Experiment gives InGaO3 (β-Ga2O3 type, C2/m) a band gap of 3.3 eV (approximate). When InGaO3 (Cm, #8) is calculated with DFT-LDA, the calculated Eg is 1.47 eV.

In the lab, YN (Fm-3m) shows a band gap of 1.5 eV. We ran HSE06@PBE on rock-salt YN (Fm-3m) and found that its calculated Eg is 1.22 eV.

When ordered Mg0.8Cd0.2S (I-4m2, #119) is calculated with HSE03, the calculated Eg is 3.59 eV.

When the magnesium acetylide (001) surface (I4/mmm, #139) (14.1 Å film) is calculated with DFT (PBEsol), the calculated Eg is 1.81 eV.

When bulk OsB2 (Pmmn) is measured, the band gap is 0 eV (a metal, no gap). When the RuB2-type osmium diboride (100) surface (8.6 Å film) is calculated with DFT (PBE), the calculated Eg is 0.00 eV.

When TaPO5 (P4/nmm, #129) is calculated with AM05, the calculated Eg is 3.74 eV.

In the lab, ZrO2 (phase not stated) shows a band gap of 5.7 eV (approximate). When zirconia (Pca2_1, #29) is calculated with HSE06@PBE, the calculated Eg is 5.82 eV.

We ran HSE06@PBE on the ordered CdSe0.5Te0.5 (11-20) surface (R3m, #160) (4.5 Å film) and found that its calculated Eg is 2.65 eV.

We ran DFT (PBEsol) on a two-dimensional (2D) nanosheet of ordered Ta0.5Nb1.5CS2 and found that its calculated Eg is 0.00 eV.

When a film, in (100) orientation, of ordered MoSi0.5Ge0.5 (about 10 Å thick) is calculated with DFT (PBE), the calculated Eg is 0.00 eV.

We ran r2SCAN meta-GGA on Fe12Pt2SiGe (I4/mmm) and found that its calculated Eg is 0.00 eV.

When the lithium hafnate (100) surface (C2/m, #12) (9.3 Å film) is calculated with rVV10, the calculated Eg is 4.26 eV.

When a film, in (110) orientation, of lithium tetrafluoroaluminate (about 9 Å thick, with H for the outermost F) is calculated with HSE06@PBE, the calculated Eg is 7.13 eV.

When the Ca2GaSn (010) surface (Amm2, #38) (4.5 Å film) is calculated with DFT (PBEsol), the calculated Eg is 0.00 eV.

We ran DFT (PBEsol) on a sheet of Ti2WSSe5 and found that its calculated Eg is 0.00 eV.

We ran PBE0@PBE on Bi5SbTe9 (Cm, #8) and found that its calculated Eg is 0.98 eV.

When a sheet of SnPtSe4 is calculated with PBE0@PBE, the calculated Eg is 2.19 eV.

When SnGeSi4O12 (C2, #5) is calculated with WC, the calculated Eg is 3.85 eV.

We ran DFT-LDA on the Cu5Zn2 (001) surface (C2/m, #12) (17.5 Å film) and found that its calculated Eg is 0.00 eV.

When the Co2NiSi6 (001) surface (Immm, #71) (11.2 Å film) is calculated with WC, the calculated Eg is 0.00 eV.

When ordered Mg0.75Zn0.25F2 (Immm, #71) is calculated with HSE06@PBE, the calculated Eg is 8.12 eV.

We ran DFT (PBEsol) on a sheet of H2P2ZrO6 (P-3m1) (1 layer) and found that its calculated Eg is 3.98 eV.

In the lab, GaSe (P63mc) shows a band gap of 3.0 eV (film, 2 layers, 77 K, scanning tunnelling spectroscopy). When a two-dimensional (2D) nanosheet of δ-gallium selenide (P6_3mc, #186) (4 layers) is calculated with HSE06+D3(BJ), the calculated Eg is 1.95 eV.

We ran r2SCAN meta-GGA on the hafnium germanate (001) surface (I4_1/a, #88) (5.3 Å film) and found that its calculated Eg is 4.11 eV.

In the lab, bulk Ta2O5 (phase not stated) shows a band gap of 4.0 eV. When the tantalum pentoxide (010) surface (Cmmm, #65) (6.5 Å film) is calculated with DFT (PBEsol), the calculated Eg is 1.88 eV.

When Mg3Cd2ZnO6 (C2/m, #12) is calculated with AM05, the calculated Eg is 1.37 eV.

Experimentally, bulk BN (cubic, F-43m) has a band gap of 6.1 eV. When the c-boron nitride (110) surface (19.1 Å film) is calculated with HSE06@PBE, the calculated Eg is 4.01 eV.

When bulk Sb2S3 (antimonite, Pnma) is measured, the band gap is 1.7 eV. We ran HSE06@PBE on a sheet of Sb2S3 (Pnma) (1 layer) and found that its calculated Eg is 1.76 eV.

We ran r2SCAN meta-GGA on the (100) surface of TiW (Cmmm) (7.9 Å film) and found that its calculated Eg is 0.00 eV.

We ran DFT (PBE) on TaV (Pm-3m, #221) and found that its calculated Eg is 0.00 eV.

We ran PBE0@PBE on ordered TlInI0.75Cl0.25Br (I4mm, #107) and found that its calculated Eg is 2.81 eV.

Experiment gives bulk ZnGeN2 (Pna21) a band gap of 3.2 eV. We ran HSE06@PBE on the (100) surface of orthorhombic ZnGeN2 (Pna21) (5.4 Å film) and found that its calculated Eg is 2.85 eV.